Calculated properties

With PBE+D3, we obtain for 1T-TiSe2 an isotropic modulus of rigidity of 30.4 GPa, an isotropic Young's modulus of 74.1 GPa, an isotropic Poisson's ratio of 0.219, an elastic stiffness constant C11 of 118 GPa, an elastic stiffness constant C12 of 25.9 GPa and an elastic stiffness constant C13 of 18.8 GPa. In experiments on it, the C11 is 120 GPa (trigonal, single crystal, inelastic neutron scattering) and the C12 is 42 GPa.
With rVV10, we obtain for Na2 O3 S1 (#147) an enthalpy of formation of -1.77 eV atom⁻¹. Experiment gives it a formation enthalpy of -1090 kJ/mol (trigonal, 298 K).
Calculations on alpha-KHF2 with B3LYP yield an average volume per atom of 14.0 Å³ per atom. Measurements on it find a volume of 13.68 Å³/atom (diffraction).
Calculations on Co1 P1 S3 (#12) with vdW-DF3-opt2 yield a longitudinal elastic wave velocity of 4.33 km s⁻¹, a transverse sound velocity of 2.22 km s⁻¹ and a Debye temperature (Θ_D) of 253 K.
With DFT (PBE), we obtain for Ba3 Se9 Ta2 (#14) a calculated minimum direct band gap of 1.29 eV. When it is measured, the band gap is 1.6 eV (monoclinic Ba3TM2Se9 type, powder, 298 K, UV-vis diffuse reflectance).
With PBE0, we obtain for SrCu2O2 (I41/amd) (on the r2SCAN structure) a calculated minimum direct band gap of 3.88 eV. As measured, it has a band gap of 3.34 eV (polycrystal, spectroscopic ellipsometry).
Calculations on V2GeC (P63/mmc) with DFT (PBE) (remark: the same as without the splitting, since it is a metal in PBE) yield a highest phonon frequency as q → 0 including the nonanalytic term of 673 1/cm.
Calculations on Li2Pt3B (P4332) with r2SCAN meta-GGA yield an enthalpy of formation of -0.61 eV atom⁻¹.